Computed values

GGA-PBEsol predicts that Sr2Hf3S8 (C2/m) has a mean electronic relative permittivity of 6.616 and a long-wavelength refractive index (mean over directions) of 2.572. r²SCAN gives SrBiBS4 (C2/m) a density of 4.345 g/cm³, a mean distance to the nearest neighbour of 2.190 Å, a lattice constant a of 14.46 Å, a lattice constant b of 6.200 Å, a lattice constant c of 7.600 Å and a β of the conventional cell of 102.2 °. GGA-PBEsol predicts that Ba2CuIrGe6 (Amm2) has an energy of formation of -0.50 eV/atom. HSE predicts that Ag2O3 (Fdd2) (under biaxial strain of -3% in the (100) plane) has a calculated smallest direct gap of 2.209 eV, an energy relative to the unstrained cell of 13.53 meV/atom and a mean in-plane stress, positive in tension of -5.888 GPa. rVV10 gives galena (PbS) (Fm-3m) (+3% shear strain between [110] and [001]) an energy relative to the unstrained cell of 1.483 meV/atom and a shear stress of 0.578 GPa. HSE predicts that CaSiPAs (I212121) has a calculated smallest direct gap of 2.160 eV. TASK predicts that tetragonal BaWO4 has a calculated band gap of 5.98 eV. optB88-vdW gives Li2AgSbS4 (I-42m) (using the Li2AgAsS4 cell parameters) a calculated smallest direct gap of 1.487 eV. MACE-MPA-0 (machine-learned potential) predicts that GdSc4 (I4/mmm) (remark: not the ground state) has a shear modulus (Hill average) of 23.42 GPa, a Young's modulus (Hill average) of 60.06 GPa, an elastic constant C11 of 88.80 GPa, an elastic constant C12 of 14.72 GPa, an elastic constant C13 of 39.00 GPa and an elastic constant C33 of 52.75 GPa. GGA-PBEsol predicts that Cu2Ga2SeTe3 (C2) (under biaxial strain of -2.4% in the (001) plane) has an energy relative to the unstrained cell of 8.790 meV/atom and a mean in-plane stress, positive in tension of -2.352 GPa. r²SCAN gives Lu2SiSe (P4/mmm) a resistivity from phonons at 300 K (in the basal plane) of 18.98 μΩ cm, a resistivity from phonons at 300 K (along c) of 18.33 μΩ cm, an electron-phonon coupling constant λ of 0.141 and an electrons' mean free path at 300 K of 20.76 nm. HISS predicts that LiAgAl2S4 (I-42m) has a calculated band gap of 4.04 eV. GGA-PBEsol predicts that SrAl2S4 (I422) has an energy of formation of -1.47 eV/atom. GGA-PBEsol gives Al2O3 (Cmc21) (under biaxial strain of +1% in the (001) plane) a calculated band gap of 4.09 eV. Measurements on unstrained Al2O3 (alpha (corundum), R-3c) find an optical gap of 8.7 eV (optical absorption). HSE predicts that NiPdCu8In2 (Immm) has an energy of formation of -0.08 eV/atom. rVV10 gives HPbSeCl (C2/m) (under biaxial strain of -1.5% in the (001) plane) a lowest optical phonon at the zone centre (negative if imaginary) of 28.82 cm⁻¹. GGA-PBEsol gives LaRhNiGa2 (I-4m2) an energy of formation of -0.65 eV/atom. MACE-MPA-0 (machine-learned potential) gives NaSr2AcTe2Se2 (P2/m) a volume of 34.1 Å³/atom. vdW-DF3-opt2 predicts that Pd2Cu2InSn (I4mm) (under biaxial strain of +1.6% in the (110) plane) has a density of states within about 0.2 eV of the Fermi level of 0.390 states/eV per atom. PBE0 predicts that AgCuHgSnS4 (I-4) has a calculated band gap of 1.49 eV. r²SCAN predicts that MgAuSn (F-43m) (using the MgCuSn cell parameters) has a density of states within about 0.2 eV of the Fermi level of 0.305 states/eV per atom, a mean Fermi velocity of 11.07 10⁵ m/s, a Drude plasma energy (mean over directions) of 7.421 eV and a resistivity times mean free path, ρλ (mean over directions) of 10.82 10⁻¹⁶ Ω m². r²SCAN gives WO2 (Fm-3m) (under biaxial strain of -0.5% in the (001) plane) a density of 12.15 g/cm³, a mean distance to the nearest neighbour of 2.124 Å, a shortest distance from W to its first shell of neighbours of 2.124 Å, a longest distance from W to its first shell of neighbours of 2.124 Å and a strain normal to the (001) plane of 1.073 %. In the lab, unstrained WO2 (δ, P21/c) shows a density of 10.82 g/cm³ (theoretical (X-ray) density). GGA-PBEsol predicts that CsNa2SbS4 (I-42m) has a calculated band gap of 2.31 eV. MS0 gives PdSe2 (Pnnm) a density of states within about 0.2 eV of the Fermi level of 0.529 states/eV per atom. HSE predicts that CdTe has a volume of 35.3 Å³/atom. As measured, it has a volume of 34.01 Å³/atom (diffraction). GGA-PBEsol predicts that TlPSSe2 (Immm) (using the CsPSSe2 cell parameters) has a calculated band gap of 1.07 eV. r²SCAN+D3(BJ) predicts that CdPbSeTe (P3m1) has an energy of formation of -0.39 eV/atom. MACE-MPA-0+D3(BJ) (machine-learned potential) gives Na2N2C2SO (Pm) a volume of 17.8 Å³/atom. r²SCAN predicts that GaAl3As2BiSb (Cm) has a volume of 26.6 Å³/atom. DFT-LDA gives YTi2N3 (I4/mmm) (P = 4.5 GPa) a density of states within about 0.2 eV of the Fermi level of 0.383 states/eV per atom. vdW-DF3-opt2 gives Ti4CN3 (R-3m) a calculated band gap of 0.00 eV. r²SCAN predicts that Sr4OSe3 (P4/mmm) has an energy of formation of -2.35 eV/atom.